Simulation summary

1. orthorhombic ScAsO3 in Pnma, orthorhombic: DFT (r2SCAN) formation energy -2.49 eV per atom
2. orthorhombic CsHf8Cu4Si8P4Se4Br in Cmmm, orthorhombic: r2SCAN+rVV10 formation energy -0.96 eV per atom
3. Ag15Au2Ir15S32 in C2/m: r2SCANh magnetic moment 0.00 μB per atom
4. monoclinic Na2Ti3O7 in P21/m, monoclinic: DFT (r2SCAN) formation energy -3.02 eV per atom; vs measured: formation enthalpy -3482 kJ/mol (298 K, Kubaschewski's thermochemical tables)
5. Na2CuSbTe3 in P213: r2SCAN+rVV10 density 4.85 g/cm³, energy above competing phases 66 meV/atom, cohesive energy 2.88 eV/atom
6. trigonal Ni2Ga2Al in P-3m1, trigonal, (02-21)-oriented surface, spin polarisation off: DFT (r2SCAN) surface energy 1.73 J/m²
7. hexagonal Hf2Sn2C in P63/mmc, hexagonal: DFT (r2SCAN) density 10.50 g/cm³, energy above competing phases 60 meV/atom, cohesive energy 5.98 eV/atom, states at Fermi level 0.22 per eV per atom
8. orthorhombic TlLa2BiO7 in Imma, orthorhombic: DFT (r2SCAN) formation energy -2.26 eV per atom
9. monoclinic Ca3Nb4O12Cl2 in C2/c, monoclinic: hybrid DFT (HSE06) theoretical least direct gap 4.92 eV, theoretical band gap with spin-orbit coupling 4.84 eV
10. rhombohedral Mg2MnGeO6 in R3, rhombohedral: r2SCAN+U volume 9.4 Å³ per atom
11. cubic TiIn31P32 in P-43m, cubic: r2SCAN+rVV10 largest atomic moment 0.72 μB, magnetisation 0.00 T, lead of parallel spins over the best other order -9 meV per magnetic atom
12. monoclinic Li3La4ZnSbO4Te3 in Cm, monoclinic: hybrid DFT (HSE06) theoretical band gap 2.19 eV